DFT results

We ran PBEsol on a free-standing 2D crystal of ZrHf2S4Se2 and found that its ionization potential (IP) is 5.85 eV. When a neutral Hf vacancy (3-fold site) in Hf4C3S (R-3m) (32-atom cell, from the pure elements) is calculated with rev-vdW-DF2 (remark: doubtful: it includes the strain energy of another functional's geometry), the formation energy E_f is 3.32 eV. We ran MGGAC on Ca2Pt3AgGe4 (P-4m2) and found that its DOS within ~0.4 eV of EF is 0.406 states/eV per atom. We ran r2SCAN on a (010)-oriented slab of NiIrCr (about 8 Å thick (on the ordered crystal's own axes)) and found that its work function Φ is 5.24 eV. We ran PBEsol on Sc2MgO (No. 160) (remark: without LO-TO splitting) and found that its highest Γ-point phonon frequency is 444 cm^-1. We ran PET-OMat-S (machine-learned potential) on the GaAuZr(110) surface (No. 216) (4.4 Å film) and found that its surface energy σ is 1.51 J/m^2. When Sc4Y2As3Te3 (No. 2) is calculated with HSE06, the theoretical electronic band gap is 0.00 eV. When a (010)-oriented slab of RuMo2Nb3 (about 14 Å thick ({110} on the underlying cubic axes), with Co for the outermost Ru) is calculated with r2SCAN, the theoretical electronic band gap is 0.00 eV. We ran rev-vdW-DF2 on a sheet of Hf3Ti2Se8Te2 (Cm) (1 layer) (remark: doubtful: it includes the strain energy of another functional's geometry) and found that its E_f is -1.12 eV atom⁻¹. When the InBaLiCl6(11-20) surface (No. 149) (9.9 Å film) is calculated with r²SCAN+SOC, the conduction band minimum below the vacuum level is 3.83 eV. We ran PBEsol on SnCdAg2S2Se2 (No. 5) (remark: doubtful) and found that its theoretical largest eigenvalue gap in the neighborhood of the Fermi level is 0.255 eV. We ran PBEsol on Nb8Rh (I4/mmm) and found that its elastic stiffness coefficient c33 is 296.4 GPa, its elastic stiffness coefficient c44 is 47.45 GPa, its isotropic Poisson ratio (VRH) is 0.361, its longitudinal sound velocity vl (polycrystalline) is 5.516 km/s, its vt (polycrystal) is 2.571 km/s and its Debye temperature derived from elastic moduli is 335.1 K. We ran HSEsol on the (110) surface of Ca3MgIn4 (P4/mmm) (10.5 Å film) and found that its theoretical electronic band gap is 0.00 eV. We ran HSE06 on an antimony dopant on a magnesium site (Sb_Mg) in chalcopyrite magnesium silicon diphosphide (1 in 16) (remark: doubtful) and found that its total spin moment per cell is 1 Bohr magnetons. When RaPo (Fm-3m) is calculated with PET-MAD-S 1.6 (machine-learned potential), the longitudinal sound velocity vl (polycrystalline) is 2.664 km/s, the vt (polycrystal) is 1.607 km/s and the Debye temperature derived from elastic moduli is 143.8 K. We ran rVV10 on Sn2As2Te5 (No. 164) and found that its elastic stiffness coefficient c13 is 28.86 GPa, its elastic stiffness coefficient c33 is 51.38 GPa, its elastic stiffness coefficient c44 is 36.14 GPa and its isotropic Poisson ratio (VRH) is 0.242. Experimentally, CdSe0.8Te0.2 (alloy, P63mc) has a band gap of 1.56 eV (film, optical absorption). We ran GAM on the (100) surface of Cd5Se4Te (I-4) (19.5 Å film) and found that its theoretical minimum direct band gap is 0.628 eV. We ran vdW-DF3-opt2 on the (010) surface of Sc2Ni2Si (C2/c) (10.0 Å film) and found that its work function Φ is 3.92 eV. When the (11-20) surface of Sc4GaAlN2 (P-6m2) (8.0 Å film) is calculated with r2SCAN, the DOS within ~0.2 eV of EF is 0.606 states/eV per atom. We ran optB86b-vdW on Rh3Ti (No. 221) and found that its DOS within ~0.4 eV of EF is 0.901 states/eV per atom. When Zr substituting for Nb (6-fold site) in Nb3Si2 (P4/mbm) (1 in 18) is calculated with MVS, the DOS within ~0.4 eV of EF is 0.521 states/eV per atom. We ran MACE-MPA-0+D3(BJ) (machine-learned potential) on a neutral selenium-site vacancy (V_Se) (site 2 of 4) in Pt2SnS2Se4 (No. 8) (36-atom cell, from the pure elements) and found that its formation energy E_f is 1.82 eV. We ran PBEsol on In4SbTe3 (I4/mmm) and found that its DOS within ~0.2 eV of EF is 0.346 states/eV per atom. We ran BLYP+D3 on the Cd2STe(100) surface (No. 31) (6.5 Å film) and found that its ionization potential (IP) is 5.24 eV. When a neutral gold-site vacancy (V_Au) in CuAuBa2 (No. 38) (24-atom cell) is calculated with r2SCAN, the DOS within ~0.4 eV of EF is 0.749 states/eV per atom. We ran HSE12s on the (110) surface of TaNb10 (C2/m) (9.6 Å film) and found that its DOS within ~0.2 eV of EF is 0.875 states/eV per atom. We ran LDA on an antimony dopant on a ruthenium site (Sb_Ru) in B2 ruthenium monoaluminide (No. 221) (1 in 16) and found that its DOS within ~0.4 eV of EF is 0.590 states/eV per atom. We ran GAM on Mg6SSe5 (No. 12) and found that its wavenumber of the lowest-lying optical phonon at the Brillouin zone centre (negative if imaginary) is 71.65 cm^-1, its mean electronic dielectric constant ε∞ is 6.227 and its static refractive index n(0) averaged over directions is 2.495. When a neutral N vacancy in BaCuN (P42/mmc) (24-atom cell) is calculated with HSE06, the theoretical HOMO-LUMO gap is 0.000 eV. We ran r²SCAN+SOC on a zinc dopant on an aluminum site (Zn_Al) (next to 3 Ir, 2 Ni and 3 Rh) in Al3NiRhIr (No. 156) (1 in 18) and found that its DOS within ~0.4 eV of EF is 0.469 states/eV per atom. We ran r2SCAN on the InAuMg(110) surface (No. 216) (11.4 Å film) (remark: doubtful) and found that its DOS within ~0.2 eV of EF is 0.434 states/eV per atom. We ran r2SCAN on Ir2MnTa (No. 123) and found that its DOS within ~0.4 eV of EF is 0.574 states/eV per atom, its spin polarization near the Fermi level is -20.06 % and its max. atomic spin moment ms is 3.693 Bohr magnetons.